B2 ScAl by vdW-DF2 -> formation energy from the elements -0.5 eV atom⁻¹
perovskite KCuF$_3$ in I4/mcm, no. 140 by revTPSS -> formation energy from the elements -2.0 eV atom⁻¹
MAX-phase Ti$_2$GeC by vdW-DF-cx -> formation energy from the elements -0.9 eV atom⁻¹
monoclinic NbF$_5$ in C2/m, no. 12 by SCAN -> formation energy from the elements -3.4 eV atom⁻¹ [expt.: formation enthalpy = -1814 kJ/mol (at 298 K, by fluorine combustion calorimetry)]
tetragonal FeGa$_3$ in P4$_2$/mnm, no. 136 by revPBE -> formation energy from the elements -0.2 eV atom⁻¹ [expt.: formation enthalpy = -99.2 kJ/mol (powder, 298 K, direct synthesis calorimetry)]
orthorhombic Bi$_6$Cu$_3$S$_{10}$I in Pnma, no. 62 by vdW-DF-cx -> formation energy from the elements -0.4 eV atom⁻¹
orthorhombic BaLa$_2$In$_2$S$_7$ in Pbam, no. 55 by MS2 -> formation energy from the elements -1.7 eV atom⁻¹
monoclinic P$_2$Se$_5$ in P2$_1$/c, no. 14 by revPBE+D3 -> formation energy from the elements 0.0 eV atom⁻¹